Simulation summary

## HfZrS3Se (P3m1)
GW (G0W0 from PBE) results
calculated minimum direct band gap: 1.980 eV

## InS (indium monosulfide) (P63/mmc)
HSE06@PBE results
calculated minimum direct band gap: 1.523 eV
expt.: InS (orthorhombic, Pnnm): smallest direct gap = 2.58 eV (single crystal, 10 K, optical absorption)

## LaInTe3 (P3m1)
GW (G0W0 from PBE) results
calculated minimum direct band gap: 0.996 eV

## Zn2GeSiN4 (P21), [001]–[010] shear strain: +6.75%
HSE06@PBE results
calculated minimum direct band gap: 4.010 eV

## Ge4SSe2Te (Pm), -3% uniaxial strain along [010], other dimensions held
PBE0@PBE results
calculated minimum direct band gap: 1.772 eV

## MoSSe (P-6m2), under uniaxial strain of -2.4% in the [1-100] direction
GW (G0W0 from PBEsol) results
calculated minimum direct band gap: 1.508 eV

## Al2TaNbO8 (Cm), under uniaxial strain of -3% in the [010] direction
PBEsol results
calculated minimum direct band gap: 3.914 eV

## PbGeO3 (lead metagermanate) (R32)
r2SCAN+rVV10 results
calculated minimum direct band gap: 1.432 eV